Calculated properties

| Compound | Space group | Case | Theory | Remark | Result | measured |
|---|---|---|---|---|---|---|
| trigonal Ca2PbTe3 | P-3m1 | - | PET-OMAD-S (machine-learned potential) | - | bulk modulus 37 GPa | - |
| orthorhombic C4Hf2MoZr | Pmmm | same cell size and shape as Ti2ZrMoC4 | HSE | - | calculated band gap 0.00 eV | - |
| Ag3LuBr6 | R3 | - | SevenNet-l3i5 (machine-learned potential) | - | shear modulus (Hill average) 4.37 GPa; Young's modulus (Hill average) 12.58 GPa; elastic constant C11 43.04 GPa; elastic constant C12 32.22 GPa; elastic constant C13 28.16 GPa; elastic constant C33 42.69 GPa | - |
| rhombohedral ordered Mg0.5Hg0.5Se | R3m | - | r²SCAN | - | calculated smallest direct gap 0.644 eV | - |
| Y2TiNbSi2 | P-4m2 | - | GGA-PBEsol | - | bulk modulus 102 GPa | - |
| YInSc2Te2 | P4mm | - | HSE | doubtful: the cell and its end members may not have kept one structure | energy of mixing from YScTe and InScTe in the P4/nmm structure 77.51 meV/atom | - |
| rhombohedral Pb4Se2SnTe3 | R3m | -4.5% equibiaxial strain in (0001), other strain components zero | HSEsol+SOC | - | energy relative to the unstrained cell 41.96 meV/atom; mean in-plane stress, positive in tension -5.843 GPa | - |
| epsilon-InSe | P-6m2 | +2.4% uniaxial strain along [0001], other dimensions held | HSE06+D3 | - | calculated band gap 1.37 eV | unstrained InSe (P-6m2): band gap 1.31 eV (4 K, near-band-edge photoluminescence peak) |
| rhombohedral Os3P2Ti2 | R3m | - | GGA-PBEsol | - | lowest optical phonon at the zone centre (negative if imaginary) 101.9 cm⁻¹ | - |
| orthorhombic NbO4Rb3 | Imm2 | - | GGA-PBEsol | - | formation energy -2.15 eV per atom | - |
| trigonal C2Zr3 | P-3m1 | - | PET-MAD-S 1.6 (machine-learned potential) | - | lowest optical phonon at the zone centre (negative if imaginary) 117.7 cm⁻¹ | - |
| Ru2ZnAl3 | Cmmm | - | r²SCAN | without LO-TO splitting | highest zone-center phonon frequency 369 cm⁻¹ | - |
| tetragonal CuNiW2 | P4/mmm | - | PET-OMat-S (machine-learned potential) | - | volume 13.7 Å³ per atom | - |
| tetragonal CuInMn2Te4 | I-42m | - | HSE | - | density 5.266 g/cm³; mean distance to the nearest neighbour 2.681 Å; lattice constant a 6.303 Å; lattice constant c 12.68 Å; mean distance from the Te site to its 4 nearest neighbours 2.736 Å | - |
| Ti2SSeTe2 | R3m | on the lattice of Mo2SSeTe2 | r²SCAN+rVV10 | - | density of states within about 0.2 eV of the Fermi level 0.602 states/eV per atom | - |
| hexagonal ordered Mg0.75Hg0.25O | P-6m2 | - | HSE | - | calculated band gap 1.12 eV | - |
| hexagonal C2SiZr | P63mc | biaxial ε∥ = -2.25%, (0001) plane | M11 | - | calculated band gap 5.76 eV | - |
| tetragonal O4VY | I41/amd | - | revTPSS | doubtful: it includes the strain energy of another functional's geometry | formation energy -2.97 eV per atom | - |
| SnCdTe2 | P3m1 | +3% biaxial strain in the (0001) plane | vdW-DF3-opt2 | - | volume 37.6 Å³ per atom | - |
| AlPt | Pmma | - | GGA-PBEsol | - | formation energy -0.94 eV per atom | AlPt (P213): formation enthalpy -199.9 kJ/mol, or -1.036 eV/atom (quoted from the de Boer and Pretorius compilations) |
| monoclinic CaCd2K2Te4 | C2/m | - | GGA-PBEsol | - | volume 33.6 Å³ per atom | - |
| tetragonal Al2AsGaP2 | I-4m2 | - | PBEsol+D3(BJ) | - | lowest optical phonon at the zone centre (negative if imaginary) 88.58 cm⁻¹ | - |
| tetragonal FH3Tl4 | I4/mmm | - | SevenNet-0 (machine-learned potential) | doubtful: it relaxed to a cell whose proportions differ from the given one's by over 8% | formation energy -0.07 eV per atom | - |
| In2ZrF6 | C2/m | - | r²SCAN | - | volume 19.4 Å³ per atom | - |
| tetragonal ordered In2Sb0.5P0.5Bi | I-4 | biaxial ε∥ = +2%, (001) plane | r²SCAN | without LO-TO splitting | highest zone-center phonon frequency 279 cm⁻¹ | - |
| tetragonal MgO4Se | I-4 | +1.5% equibiaxial strain in (001), other strain components zero | MS0 | - | calculated smallest direct gap 4.704 eV | - |
| wurtzite TeZn | - | biaxial ε∥ = +0.75%, (10-10) plane | HSEsol | - | calculated smallest direct gap 2.030 eV | TeZn (P63mc): band gap 2.3 eV (nanostructure, micro-photoluminescence of single nanowires at room temperature) |
| monoclinic Cl4F2KRbSi | Cm | - | HSE | doubtful: it includes the strain energy of another functional's geometry | energy of mixing from Rb2SiF2Cl4 and K2SiF2Cl4 in the C2/m structure 2.353 meV/atom | - |
| tetragonal ordered CdS0.6Te0.4 | I-4m2 | under uniaxial strain of -2.25% in the [001] direction, other dimensions fixed | PET-OMAD-S+D3(BJ) (machine-learned potential) | - | lowest optical phonon at the zone centre (negative if imaginary) 23.65 cm⁻¹ | - |
| CuBC4N4 | P-43m | +2.4% biaxial strain in the (111) plane, other dimensions held | HISS | - | calculated band gap 5.42 eV | - |
| Cr3N2 | R-3m | -1.6% uniaxial strain along [1-100] | MACE-MPA-0 (machine-learned potential) | - | lowest optical phonon at the zone centre (negative if imaginary) 142.0 cm⁻¹ | - |
| Ta2Nb4Mo5W | Cm | - | GGA-PBEsol | - | bulk modulus 240 GPa | - |